Computed values

Crystal; Symmetry; System; observed; Functional; Remark; Result
sodium niobium oxide; No. 160; ε_biax = +0.8% in the (0001) plane; unstrained NaNbO3 (Pbcm): smallest direct gap 4.45 eV (295 K, spectroscopic ellipsometry); PBE0; -; theoretical smallest direct gap 5.615 eV
WNi2Al; No. 225; -; -; r2SCAN meta-GGA; -; "single-crystal elastic constant C44 118.1 GPa; Poisson's ratio (Voigt–Reuss–Hill average) 0.383"
MgAl2CGe; No. 156; +2.4% axial strain in the [0001] direction; -; PET-OMat-S (machine-learned potential); -; volume 15.8 Å^3/atom
wurtzite beryllia; No. 186; +1.6% axial strain in the [0001] direction; unstrained BeO (bromellite, P63mc): highest zone-centre phonon 1097 cm⁻¹ (Raman); DFT (PBEsol); without LO-TO splitting; highest optical phonon frequency at Γ 865 cm-1
HfZrSe4; P4/mmm; -; -; DFT (PBE); -; "density ρ 6.833 g/cm^3; mean nearest-neighbour distance 2.842 Å; unit cell dimension a 4.650 Å; lattice constant c 6.582 Å; average distance from the Se site to its 4 nearest neighbors 2.848 Å"
Sc5InN6; No. 10; +2% strain along [010], no Poisson relaxation; -; PBEsol0; -; theoretical smallest direct gap 2.167 eV
ordered In0.5Al0.25Ga0.25Sb; No. 156; -; -; DFT (PBEsol); -; "density ρ 5.317 g/cm^3; mean nearest-neighbour distance 2.706 Å; unit cell dimension a 4.467 Å; lattice constant c 14.70 Å; average distance from the Sb site to its 4 nearest neighbors 2.744 Å"
ordered InSe0.25S0.75; No. 1; -; -; PBEsol+D3; -; theoretical band gap 1.11 eV
W3Mo2Si10; C2/m; -; -; DFT (PBEsol); -; E_f -0.51 eV/atom
ReMn2Cu3Al6; No. 12; +3% axial strain in the [001] direction; -; DFT (PBE); -; "unit cell dimension a 12.14 Å; b lattice parameter 4.051 Å; lattice constant c 7.845 Å; density ρ 6.561 g/cm^3; mean nearest-neighbour distance 2.593 Å; smallest first-neighbour distance of manganese 2.580 Å"
Sn3C2Ge; I-4m2; -2% uniaxial strain along [110]; -; PBE+D3(BJ); -; volume 19.7 Å^3/atom
W2MoO9; No. 65; +2% strain along [010], no Poisson relaxation; -; DFT (PBEsol); -; theoretical smallest direct gap 0.945 eV
zinc-blende gallium(III) antimonide; -; -; highest zone-centre phonon 226 cm⁻¹ (by Raman scattering, on a bulk sample); DFT-LDA; without LO-TO splitting; highest optical phonon frequency at Γ 229 cm-1
CSi3; No. 156; -; -; LAK; -; volume 15.1 Å^3/atom
In2GaAlSe6; P-6m2; -; -; SevenNet-0 (machine-learned potential); -; volume 25.4 Å^3/atom
GaAl6As6Sb; No. 160; ε_biax = -1.5% in the (0001) plane, all other strains zero; -; DFT (PBEsol); -; theoretical band gap 0.25 eV
TiW; No. 65; +1.2% axial strain in the [001] direction; -; PET-MAD-S 1.6 (machine-learned potential); without LO-TO splitting; highest optical phonon frequency at Γ 221 cm-1
ordered Ta0.5Nb0.5P; No. 7; ε_biax = -1% in the (001) plane; -; PET-OMat-S+D3(BJ) (machine-learned potential); -; "E_strained − E_unstrained 3.743 meV/atom; average in-plane stress (tensile positive) -4.002 GPa"
ordered Cd0.5Hg0.5S; No. 115; -; -; PW91; -; min. optical phonon freq. at Γ (imag. as negative) 34.60 cm-1
ordered ZrS0.5Se1.5; No. 5; -; -; HSE06@PBE; -; theoretical band gap 2.40 eV
ordered Mg2Sn0.5Si0.5O4; No. 216; ε_biax = -0.8% in the (001) plane; -; DFT (PBEsol); doubtful; hole effective mass (harmonic mean over directions) 3.284 m_0
Ba3ZnP2Te; No. 123; -; -; DFT-LDA; -; volume 33.7 Å^3/atom
CdInAlO4; R3m; +0.8% biaxial strain in the (11-20) plane; -; DFT (PBEsol); -; volume 12.4 Å^3/atom
WNb3Se7Te; No. 156; -; -; vdW-DF2; -; theoretical band gap 0.00 eV
PbAl2SnO6; No. 146; -; -; SCAN; doubtful: it includes the strain energy of another functional's geometry; E_f -2.32 eV/atom
orthorhombic MgGeN2; Pna21; -2% biaxial strain in the (001) plane; -; DFT-LDA; -; volume 11.2 Å^3/atom
H12CuSnN2O6; P-1; -3% biaxial strain in the (100) plane; unstrained H12CuSnN2O6 (P-1): volume 7.88 Å³/atom (diffraction); rev-vdW-DF2; -; volume 7.4 Å^3/atom
EuNi4Ge2; P42/mnm; -; -; PBE+U; -; magnetization M 1.02 Bohr magnetons per atom
Ga3Al5N3As5; No. 8; ε_biax = +1.5% in the (100) plane; -; DFT (PBEsol); -; "E_strained − E_unstrained 3.544 meV/atom; average in-plane stress (tensile positive) 2.063 GPa"
AlBN2; P-6m2; at 0.5 GPa; -; PBE+D3(BJ); -; volume 12.0 Å^3/atom
wurtzite aluminium antimonide; -; -; AlSb (F-43m): Poisson's ratio 0.268 (isotropic average of measured elastic constants), Knoop hardness 4 GPa, longitudinal speed of sound 4.91 km/s, transverse speed of sound 2.84 km/s, Debye temperature 292 K; PET-MAD-S 1.6+D3(BJ) (machine-learned potential); -; "single-crystal elastic constant C44 21.83 GPa; Poisson's ratio (Voigt–Reuss–Hill average) 0.283; calculated Vickers hardness (empirical relation) 4.065 GPa; longitudinal wave velocity of the polycrystalline aggregate 4.577 km s⁻¹; v_t (polycrystal) 2.518 km s⁻¹; elastic Debye temperature θ_D 271.7 K"
anatase TiO2; I41/amd; -1.2% uniaxial strain along [001]; -; Buckingham (force field); -; "E_strained − E_unstrained 0.868 meV/atom; uniaxial stress (tension positive) -2.049 GPa"